First-principles data

formula; space group; system; theory; remark; result; lab value
hexagonal KGaO₂; #194; same cell size and shape as KScO₂; r²SCAN+D3(BJ)-ATM; -; "lowest zone-center optical phonon frequency (negative if imaginary) 54.78 cm-1; mean high-frequency relative permittivity 3.637; n∞ (orientational average) 1.907; ne − no -0.176"; -
tetragonal ordered MgS₀.₅Se₀.₅; #122; -; r2SCAN meta-GGA; without LO-TO splitting; top zone-centre optical mode 337 cm-1; -
hexagonal TaVB₄; #191; -; DFT-LDA; -; mean density of states in a window of roughly ±0.2 eV centred on EF 0.378 states/eV per atom; -
tetragonal ordered AlSb₀.₅As₀.₅; #123; under uniaxial strain of +2.4% in the [110] direction, other dimensions fixed; DFT-LDA; -; calculated bandgap 0.00 eV; -
ScAgS2; P-421m; -; DFT (PBEsol); -; "elastic modulus C33 109.2 GPa; elastic modulus C44 43.43 GPa; largest normal-mode wavenumber at the simulation cell's Brillouin-zone center 310.8 cm-1; VRH Poisson's ratio 0.298; polycrystalline longitudinal elastic wave velocity vl 5.173 km/s; transverse acoustic velocity vT in polycrystalline form 2.774 km/s"; -
SnPtS2Se2; C2/m; +0.8% uniaxial strain along [001]; HSE06+D3(BJ); -; "calculated lowest direct bandgap 1.668 eV; ΔE vs. the undeformed cell 0.542 meV per atom; uniaxial stress (+ tensile, − compressive) 1.020 GPa"; -
cubic Li₉NTe₃; #221; -; PET-OMat-S (machine-learned potential); -; "polycrystalline longitudinal elastic wave velocity vl 4.287 km/s; transverse acoustic velocity vT in polycrystalline form 2.588 km/s; elastic-constant Debye temperature TD 328.9 K"; -
tetragonal CoFeSb; #129; -; optB86b-vdW; doubtful: it includes the strain energy of another functional's geometry; E_form 0.06 eV/atom; -
tetragonal CuPS₃; #136; -; DFT (PBEsol); doubtful; "mean high-frequency relative permittivity 7.560; n∞ (orientational average) 2.749"; -
BaNiAs; P-6m2; -; r²SCAN-L; -; calculated bandgap 0.00 eV; -
tetragonal PdCuPO; #129; -; MS-PBEl; -; mean density of states in a window of roughly ±0.2 eV centred on EF 0.623 states/eV per atom; -
Ni₂SiO₄ spinel; -; +0.8% equibiaxial strain in (110); HSE06 hybrid DFT; without LO-TO splitting; top zone-centre optical mode 837 cm-1; unstrained Ni2SiO4 (spinel, Fd-3m): highest zone-centre phonon = 849 cm⁻¹ (Raman)
La2PtAl3; R-3m; -; BEEF-vdW; -; E_form -0.74 eV/atom; -
tetragonal KSrNb₂O₆; #123; -; DFT (PBEsol); -; "mean density of states in a window of roughly ±0.2 eV centred on EF 0.174 states/eV per atom; Voigt–Reuss–Hill shear modulus 107.2 GPa; Young's modulus (Voigt–Reuss–Hill average) 271.0 GPa; elastic modulus C11 327.0 GPa; elastic modulus C12 157.5 GPa; elastic modulus C13 87.59 GPa"; -
tetragonal Rh; #139; -; DFT (PBEsol); doubtful: the cell is unstable against strain in DFT; "elastic modulus C11 224.5 GPa; elastic modulus C12 390.8 GPa; elastic modulus C13 180.1 GPa; elastic modulus C33 554.7 GPa; elastic modulus C44 165.2 GPa"; -
2H-Ag; -; +4.5% shear, axes [0001] and [112̄0]; r2SCAN meta-GGA; -; lowest zone-center optical phonon frequency (negative if imaginary) 61.01 cm-1; -
In2Se5S; P1; +1% uniaxial strain along [001]; DFT-LDA; -; volume 25.9 A^3/atom; -
trigonal TiNbSe₄; #164; -; r²SCAN+D3(BJ); without LO-TO splitting; top zone-centre optical mode 325 cm-1; -
cubic MgScCuSn; #216; -; HISS; -; volume 19.3 A^3/atom; -
Nb3Mn2Fe; P4/mmm; -; DFT (PBEsol); -; lowest zone-center optical phonon frequency (negative if imaginary) 90.09 cm-1; -
KLi2Sb; R3m; -; DFT (PBEsol); -; "Voigt–Reuss–Hill shear modulus 9.98 GPa; Young's modulus (Voigt–Reuss–Hill average) 25.24 GPa; elastic modulus C11 57.59 GPa; elastic modulus C12 8.76 GPa; elastic modulus C13 0.86 GPa"; -
CuZn2GaTe4; I-42m; -1.6% biaxial strain in the (100) plane; HSE06 hybrid DFT; without LO-TO splitting; top zone-centre optical mode 208 cm-1; -
stannite-type CuMn2InSe4; I-42m; -0.75% biaxial strain in the (001) plane; r2SCAN meta-GGA; -; volume 24.6 A^3/atom; -
triclinic Na₂CdSnSe₃S; #1; -; r2SCAN meta-GGA; -; "density 3.841 g/cm^3; average nearest-neighbor distance 2.565 Å; a-axis lattice constant 6.650 Å; cell parameter along the b axis 6.707 Å; cell parameter along the c axis 7.035 Å; mean bond length at the S site for 4-fold coordination 2.627 Å"; -
Ga5N2As2Sb; R3m; +2% biaxial strain in the (0001) plane, other dimensions held; HSE06 hybrid DFT; -; calculated bandgap 0.00 eV; -
monoclinic Au₂ZnSiS₂Se₂; #5; -; DD-RSH-CAM; -; calculated lowest direct bandgap 1.890 eV; -
triclinic CsHHfF₆; #1; -; HSE12; -; "calculated lowest direct bandgap 9.651 eV; Voigt–Reuss–Hill shear modulus 3.60 GPa; Young's modulus (Voigt–Reuss–Hill average) 8.61 GPa; VRH Poisson's ratio 0.197; polycrystalline longitudinal elastic wave velocity vl 1.563 km/s; transverse acoustic velocity vT in polycrystalline form 0.960 km/s"; -
GeSi11C2; R3m; -2.4% uniaxial strain along [0001]; r2SCAN meta-GGA; -; "mean density of states in a window of roughly ±0.4 eV centred on EF 0.068 states/eV per atom; ΔE vs. the undeformed cell 7.752 meV per atom; uniaxial stress (+ tensile, − compressive) -5.939 GPa"; -
monoclinic Be₂Pb₂BiSb₃; #5; -; r2SCAN meta-GGA; -; E_form 0.09 eV/atom; -
rhombohedral CsK₂BiF₆; #146; 3 GPa; r2SCAN meta-GGA; -; (V − V0)/V0 -11.49 %; -
TaTi2InB; P4/mmm; -; TM; -; volume 16.1 A^3/atom; -
B35 FeGe; -; -3.6% [11̄00] uniaxial strain; r2SCAN meta-GGA; -; lowest zone-center optical phonon frequency (negative if imaginary) 112.6 cm-1; -